Calculated properties

Calculations on the Sr-Pd-Co-Al compound SrPdCoAl5 (Imm2) with PET-OMat-S (machine-learned potential) yield an energy of formation of -0.49 eV/atom.

With HSE12s, we obtain for the manganese gold selenide MnAuSe4 (P2/m) (spins parallel) a largest spin moment on one atom of 4.074 μB.

With GGA-PBEsol, we obtain for Au2SbSe (R-3m) a volume of 21.2 Å³/atom.

With r²SCAN, we obtain for the zinc gallium tin oxide ZnGa2SnO6 (R3) (+2% uniaxial strain along [11-20]) a hole mass (harmonic mean over directions) of 1.972 m_e, an energy relative to the unstrained cell of 3.229 meV/atom and a uniaxial stress, positive in tension of 4.865 GPa.

Calculations on the Co-Ag-Al compound Co2AgAl4 (R-3m) (spins alternating (11-20) planes) with r²SCAN yield a density of states within about 0.4 eV of the Fermi level of 0.426 states/eV per atom and a largest spin moment on one atom of 0.908 μB.

Experiment gives C2N4O4S3 (C2/c) b = 8.436 Å (single crystal, 293 K, single-crystal X-ray diffraction, on the paper's own axes). Calculations on C2N4O4S3 (C2/c) with HSE06+D3 yield a lattice constant a of 14.39 Å, a lattice constant b of 8.444 Å, a lattice constant c of 8.608 Å, a density of 1.953 g/cm³, a mean distance to the nearest neighbour of 1.370 Å and a β of the conventional cell of 128.6 °.

Calculations on the Cs-Cd-Bi compound CsCd4Bi3 (P4/mmm) with HSE yield a density of states within about 0.2 eV of the Fermi level of 0.093 states/eV per atom.

With r²SCAN, we obtain for magnesium aluminum oxide spinel (Fd-3m) (-1.5% biaxial strain in the (110) plane) a computed band gap of 6.32 eV.

Calculations on K5HCl4 (R-3m) with GGA-PBEsol yield a volume of 29.0 Å³/atom.

Calculations on ordered InSbS1.5Te1.5 (P2/m) (+3.6% shear strain between [100] and [010]) with HSE06+D3(BJ) yield a computed band gap of 0.00 eV.

Calculations on ordered Ga0.875Al0.125Te0.375Se0.625 (P3m1) (-0.75% biaxial strain in the (0001) plane) with r2SCAN+D3(BJ) yield a computed smallest direct gap of 1.209 eV.

As measured, BaCu2SnS4 (trigonal, P31) has a band gap of 1.96 eV. Calculations on BaCu2SnS4 (copper barium tin sulfide) (I222) with r²SCAN yield a computed band gap of 1.15 eV.

Calculations on HfZrMoTiO8 (P222) (+0.8% uniaxial strain along [010]) with GGA-PBEsol yield a largest spin moment on one atom of 1.102 μB, an energy relative to the unstrained cell of 0.612 meV/atom and a uniaxial stress, positive in tension of 2.293 GPa.

Calculations on the lanthanum aluminum telluride La2AlTe (R-3m) with HSE yield an energy of formation of -1.03 eV/atom.

With r2SCAN+D3(BJ), we obtain for the lithium bismuth niobium oxide LiBi2NbO6 (P2_1/c) a computed band gap of 2.74 eV.

With r²SCAN, we obtain for Ag2CdZn3Ga2S8 (P1) (-3% uniaxial strain along [010]) a lattice constant a of 6.453 Å, a lattice constant b of 6.481 Å, a lattice constant c of 8.028 Å, a density of 4.552 g/cm³, a mean distance to the nearest neighbour of 2.328 Å and a shortest distance from Cd to its first shell of neighbours of 2.512 Å.